Calculated properties

- NaBSe2 (P3m1): LDA (remark: without LO-TO splitting) top optical phonon 788 cm⁻¹
- Ga2InP3 (P3m1): GGA-PBEsol (remark: without LO-TO splitting) top optical phonon 369 cm⁻¹
- ZrTa2C3 (P-3m1): GGA-PBEsol (remark: without LO-TO splitting) top optical phonon 662 cm⁻¹
- WMoSe4 (P-6m2), biaxially strained by +1.6% in the (0001) plane: rev-vdW-DF2 (remark: without LO-TO splitting) top optical phonon 338 cm⁻¹
- Zr4Nb2C3N3 (P-3m1): PET-OMat-S (machine-learned potential) (remark: without LO-TO splitting) top optical phonon 614 cm⁻¹
- TiN, uniaxial strain ε = -0.5% along [110]: PET-OMAD-S (machine-learned potential) (remark: without LO-TO splitting) top optical phonon 539 cm⁻¹
- MgHgZn2O4 (P3m1), [0001], [1-100] shear strain component = +6.75%: PBEsol+D3(BJ) (remark: without LO-TO splitting) top optical phonon 611 cm⁻¹
- 3C-SiC, uniaxial strain ε = +2% along [001]: GGA-PBEsol (remark: without LO-TO splitting) top optical phonon 797 cm⁻¹ [measured: unstrained SiC (3C (zinc blende), F-43m): highest zone-centre phonon = 797.5 cm⁻¹ (292 K, FTIR reflectance)]
- Hg3S2Se (P3m1), at 2 GPa: Stillinger-Weber (force field) (remark: without LO-TO splitting) top optical phonon 353 cm⁻¹
- WMo3Se8 (P-6m2), +3% shear strain between [0001] and [11-20]: PBE+D3(BJ) (remark: without LO-TO splitting) top optical phonon 350 cm⁻¹
- L10 TiAl, uniaxial strain ε = +1% along [100]: GGA-PBEsol (remark: without LO-TO splitting) top optical phonon 309 cm⁻¹
- KLiSnN2 (P-4m2): GGA-PBEsol (remark: without LO-TO splitting) top optical phonon 554 cm⁻¹